ordered LaSn$_{0.25}$Ge$_{0.75}$ (Cm), -2% biaxial strain in the (010) plane by r2SCAN => atomic volume 27.7 A^3/atom
Y2Ir2Cu (Immm), -3% uniaxial strain along [010] by HSE06 => atomic volume 19.4 A^3/atom
RbAgH$_{2}$I$_{4}$ (I222) by PBEsol => atomic volume 33.0 A^3/atom
InBiS$_{2}$ (R3m) by PBEsol => atomic volume 25.8 A^3/atom
In$_{2}$SbBi (I$\bar{4}$2d) by vdW-DF2 => atomic volume 42.1 A^3/atom
β-BeO, +2% biaxial strain in the (110) plane by r2SCAN => atomic volume 7.4 A^3/atom; vs experiment: unstrained BeO (P42/mnm): volume = 6.97 Å³/atom (diffraction)
Ag2Ga2TeSe3 (C2) by HSE06 => atomic volume 26.5 A^3/atom
AuCu6Si (P-6m2) by PET-MAD-S 1.6 (machine-learned potential) => atomic volume 12.4 A^3/atom